Np(BH4)4 (P42/nmc)
functional: r2SCAN+rVV10
remark: has imaginary modes; without LO-TO splitting
top zone-centre optical mode: 2656 1/cm

LiI (Fm-3m)
functional: HSE06+D3
remark: without LO-TO splitting
top zone-centre optical mode: 174 1/cm
measured: LiI (Fm-3m): highest zone-centre phonon = 144 cm⁻¹ (film, far-infrared transmission)